Simulation summary

Formula & Symmetry & System & Functional & Remark & Result & experimental value \\
\hline
AlBNSb & Pmm2 & under 3 GPa & PBEsol & - & maximum distance from N to its first-shell neighbors 1.566 Å; relative change in volume ΔV/V0 -3.528 % & - \\
Fe₇Mn & Cmmm & (010) in-plane biaxial strain of +1% & RPBE & - & calculated bandgap energy 0.00 eV & - \\
LiMn₂O₃ & C2/c & - & r2SCAN & not the ground state; doubtful: it includes the strain energy of another functional's geometry & enthalpy of formation -2.03 eV/atom & - \\
carbon dioxide & P6₂22 & - & PBE & - & enthalpy of formation -0.56 eV/atom & - \\
ordered NaMg₀.₅Cd₀.₅ & P6₃/mmc & +4.5% [11̄00] uniaxial strain & MACE-MPA-0 (machine-learned potential) & - & cell volume per atom 29.4 Å3/atom & - \\
ordered Ge₀.₁₂₅Si₀.₈₇₅ & Pmm2 & - & r2SCAN & doubtful & CBM effective mass 0.35 m₀ & - \\
sodium manganese(III) oxide & P1̄ & - & PBE & - & cell volume per atom 11.3 Å3/atom & NaMnO2 (C2/m): volume = 10.70 Å³/atom (diffraction) \\
B₂InN₄Y & Pmm2 & - & PET-OMAD-S (machine-learned potential) & - & lowest optical phonon frequency at Γ (imaginary shown as negative) -191.6 cm⁻¹ & - \\